Calculated properties

Crystal & Symmetry & System & Functional & Remark & Result & experiment \\
\hline
BaMgF4 & Cmc21 & self-trapped electron & r²SCAN & - & trapping energy 0.46 eV; level below conduction band 3.64 eV; distortion energy 3.18 eV & - \\
monoclinic ZrO2 & P21/c & Ge on Zr's site next to Sc on Zr's site & HSE06 & the host may rearrange around Ge_Zr–Sc_Zr(+1); shallow levels aren't counted & highest stable charge 1 e & - \\
Bi$_3$Se$_2$S$_2$(40$\bar{1}$) slab & C2/m & S termination above Bi & r2SCAN+rVV10 & - & work function 4.66 eV & - \\
Pt$_2$PTe$_2$ & P6$_3$/mmc & - & r2SCAN+rVV10 & - & layer strain when freed -2.6 %; layer spacing in the crystal 8.15 Å; shortest contact between layers 3.51 Å & - \\
RbLaO2 & R-3m & - & r²SCAN & - & volume 19.8 Å³/atom & volume 19.82 Å³/atom (diffraction) \\
α-BiAsO$_4$(001) slab & - & O termination above 2 O, from the bulk band edges & HSE06 & - & electron affinity 3.96 eV & - \\
BaMn2Ge2 & I4/mmm & (101) surface, ending in half a plane of Ba over Mn & r²SCAN & - & surface energy 1.05 J/m2 & - \\
AgCuCdSiS$_4$(001) slab & I$\bar{4}$ & Ag (out of AgCu) termination above 2 S, from the bulk band edges & r²SCAN & - & ionization energy 4.90 eV & - \\
Mg$_2$(BO$_3$)F(110) slab & Pnma & half a plane of O$_2$F$_2$ termination above Mg & r²SCAN & - & outer atoms move out from slab middle (O) 0.07 Å; outer atoms move out from slab middle (F) 0.26 Å & - \\
MoSeS & P$\bar{3}$m1 & excess electron self-trapped as a small polaron & r2SCAN+rVV10 & no self-trapped carrier was found & trapping energy 0.00 eV & - \\
Lu2Ge2O7 & P-1 & Ge on Lu's site, site 2i at 0.23 0.45 0.24 & DD-RSH-CAM & - & transition level above valence band (+1/-1) 4.15 eV; transition level below conduction band (+1/-1) 2.76 eV & - \\
Ga3AlO6 & P-1 & (001) surface, ending in 2 O over GaAl, from the bulk band edges & r²SCAN & - & electron affinity 4.85 eV & - \\
sulvanite Cu$_3$NbTe$_4$ & - & fluorine substitutional on tellurium (F$_{\mathrm{Te}}$), in the growth environment that most promotes this defect & r2SCAN+rVV10 with HSE06 band edges & further charges may be stable & formation energy with Fermi level in mid gap 2.25 eV & - \\
V$_2$O$_5$ & Pnma & sulfur substitutional on oxygen (S$_{\mathrm{O}}$), 4c site (0.29, 0.25, 0.88) & HSE06 & further charges may be stable & transition level above valence band (+4/0) 2.32 eV; transition level below conduction band (+4/0) 1.24 eV & - \\
D022-TiGa$_3$(101) slab & - & half a plane of Ga termination above Ga and Ti & r²SCAN & - & outer atoms move out from slab middle (Ga) -0.17 Å & - \\
h-BN & P6$_3$/mmc & potassium substitutional on boron (K$_{\mathrm{B}}$) & r2SCAN+rVV10 with HSE06 band edges & - & transition level above valence band (+1/0) 0.51 eV; transition level below conduction band (+1/0) 5.01 eV; transition level above valence band (0/-1) 2.38 eV; transition level below conduction band (0/-1) 3.14 eV; transition level above valence band (-1/-2) 3.83 eV; transition level below conduction band (-1/-2) 1.69 eV & - \\
TlBe$_2$(BO$_3$)F$_2$(10$\bar{1}$4) slab & R32 & O termination above Be & r²SCAN & - & filled surface states above valence top 0.36 eV; tensile surface stress averaged over directions 0.1 N/m & - \\
GaS & R$\bar{3}$m & - & r2SCAN+rVV10 & - & layer thickness between outermost nuclei 4.57 Å; layer strain when freed 0.0 %; layer spacing in the crystal 7.75 Å; shortest contact between layers 3.80 Å & - \\
C$_8$H$_{24}$Cl$_4$N$_2$Pb(100) slab & Cmc2$_1$ & H termination above 2 H, C and C, from the bulk band edges & r2SCAN+rVV10 & - & ionization energy 5.54 eV & - \\
SrZnF$_4$ & I4$_1$/a & yttrium substitutional on strontium (Y$_{\mathrm{Sr}}$), in the growth environment that most promotes this defect & r2SCAN with HSE06 band edges & - & formation energy with Fermi level at valence band top (charge +1) -4.93 eV; formation energy with Fermi level at valence band top (charge 0) 1.40 eV; formation energy with Fermi level at valence band top (charge -1) 7.98 eV & - \\
Fe$_7$Al$_2$(10$\bar{1}$0) slab & P$\bar{3}$m1 & half a plane of Fe termination above Fe$_2$Al & r²SCAN & - & work function 4.26 eV & - \\
Sr3Mg2Cu2As4 & P-3m1 & Mg vacancy & HSE06 & further charges may be stable & transition level above valence band (0/-1) 0.02 eV; transition level below conduction band (0/-1) 0.98 eV; transition level above valence band (-1/-2) 0.06 eV; transition level below conduction band (-1/-2) 0.94 eV & - \\
Sr$_3$BiN & Pm$\bar{3}$m & bismuth on the nitrogen site (Bi$_{\mathrm{N}}$) & r2SCAN+rVV10 with HSE06 band edges & - & unpaired electrons (charge +1) 1; unpaired electrons (charge 0) 0.00 & - \\
Lu$_2$ZrO$_5$ & Cmcm & hafnium substitutional on lutetium (Hf$_{\mathrm{Lu}}$) & r2SCAN with HSE06 band edges & - & unpaired electrons (charge +1) 0.00; unpaired electrons (charge 0) 1; unpaired electrons (charge -1) 0.00 & - \\
TiW$_7$(101) slab & P4/mmm & half a plane of TiW termination above 2 W & r²SCAN & - & mean surface energy 3.75 J/m²; mean tensile surface stress averaged over directions 2.3 N/m & - \\
BaWO4 & P21/c & interstitial W & HSE06 & - & transition level above valence band (+6/+5) 2.32 eV; transition level below conduction band (+6/+5) 2.82 eV; transition level above valence band (+1/0) 4.07 eV; transition level below conduction band (+1/0) 1.07 eV; transition level above valence band (0/-1) 4.58 eV; transition level below conduction band (0/-1) 0.55 eV & - \\
BiNbO4 & P-1 & (001) surface, ending in O over Bi, from the bulk band edges & r²SCAN & - & ionization energy 6.88 eV & - \\
Pb$_2$UTeO$_8$(010) slab & P2$_1$/c & O termination above Pb, from the bulk band edges & HSE06 & - & electron affinity 3.65 eV & - \\
K$_3$NaP$_2$O$_6$F$_2$(0001) slab & P$\bar{3}$m1 & half a plane of K termination above F & r²SCAN & - & tensile surface stress averaged over directions -0.2 N/m & - \\
C$_{12}$H$_{14}$CaN$_2$O$_8$ & C2/m & - & r2SCAN+rVV10 & - & exfoliation energy 38.6 meV/Å²; exfoliation energy 44 meV/atom; layer ionisation energy 4.80 eV; layer electron affinity 1.66 eV & - \\
InZrI$_6$ & C2 & - & r2SCAN+rVV10 & - & formation energy -0.86 eV/atom & - \\
double perovskite La$_2$MgGeO$_6$ & - & nitrogen substitutional on oxygen (N$_{\mathrm{O}}$) & HSE06 & - & transition level above valence band (+3/+2) 1.45 eV; transition level below conduction band (+3/+2) 4.55 eV; transition level above valence band (0/-1) 1.99 eV; transition level below conduction band (0/-1) 4.00 eV & - \\